Computed values

Sr7Mg16HgP16 (space group Cm, no. 8)
functional: r2SCANh
mass density: 3.05 g cm⁻³
signed distance to the hull of all other phases (positive above): 36 meV per atom

Pd4Cu3Ga2 (space group P-3m1)
functional: r2SCAN
net spin moment: 0.00 Bohr magnetons per atom

Zr5Au3 (space group P4/mmm, no. 123), (001) slab
functional: r2SCAN
surface energy: 1.49 J/m^2

YSb3O9 (space group P21/m, no. 11), (102) slab
functional: r2SCAN
surface energy: 1.40 J/m^2

Nb2Fe3Co (space group P63/mmc, no. 194)
functional: PBEsol
E_form: -0.19 eV per atom

TaVGeC (space group P-3m1)
functional: r2SCAN
E_form: -0.51 eV per atom

ThOSe (space group P4/nmm, no. 129)
functional: HSE06
theoretical E_g^dir: 1.57 eV
theoretical SOC-corrected band gap: 1.33 eV
expt.: band gap = 1.65 eV (single crystal, single-crystal optical absorption)

Al35RuN36 (space group P3m1)
functional: r2SCAN
atomic volume: 10.5 Å³ per atom

Mg4Ir7Ge6 (space group Im-3m, no. 229)
functional: r2SCAN
K_0: 178 GPa

ilmenite-type MgSnO3 (space group R-3, no. 148)
functional: derived from HSE06, and from the study of self-trapping (r2SCAN, with the carrier's self-interaction removed), with any spin-orbit correction
theoretical energy gap, corrected for any spin-orbit coupling, minus the depth of the self-trapped hole (STH) state measured from the VBM: 2.70 eV

Rh2Ga (space group Pnma, no. 62)
functional: r2SCAN
K_0: 226 GPa

Y4CdS2 (space group Cmcm, no. 63)
functional: r2SCAN
shear modulus μ: 36 GPa
Young modulus: 92 GPa

Y4TeSe3 (space group P63/mmc)
functional: r2SCAN+rVV10
net spin moment: 0.00 Bohr magnetons per atom

ScZr2Co (space group Pnma, no. 62), (221) slab, NM calculation
functional: r2SCAN
surface energy: 1.70 J/m^2

SrMoN2 (space group P63/mmc, no. 194)
functional: r2SCAN
E_form: -0.78 eV per atom

ZnNiGeO4 (space group P4122, no. 91)
functional: r2SCAN+U (on a learned potential's structures, which DFT didn't relax again where its forces were small, with any size correction from that potential's own relaxations)
oxygen vacancy migration energy for three-dimensional diffusion: 1.58 eV

Zn2GaPN4 (space group I-4, no. 82), vanadium incorporated on the P sublattice
functional: r2SCAN, against HSE06's band edges
E_A − E_V: 3.35 eV
deepest defect level measured from the nearest band edge: 0.53 eV
defect emission peak energy: 2.76 eV
defect capture barrier E_b (classical): 3.26 eV

Nd2SbO2 (space group I4/mmm, no. 139)
functional: r2SCAN
remark: 4f moments left out
net spin moment: 0.00 Bohr magnetons per atom

NaSr2Ge3O8(OH) (space group P-1)
functional: TASK
theoretical direct–fundamental bandgap difference (TASK): 0.00 eV

D022 TaAl3 (space group I4/mmm)
functional: r2SCAN
net spin moment: 0.00 Bohr magnetons per atom

YMnIr (space group Imma, no. 74)
functional: r2SCAN+rVV10
shear modulus μ: 60 GPa
Young modulus: 156 GPa

Mn2NbS6 (space group C2/m, no. 12)
functional: r2SCAN
shear modulus μ: 17 GPa
Young modulus: 42 GPa

GdTe3 (space group Cmcm, no. 63)
functional: optB86b-vdW
atomic volume: 30.1 Å³ per atom

orthorhombic KMgCl3
functional: r2SCAN
net spin moment: 0.00 Bohr magnetons per atom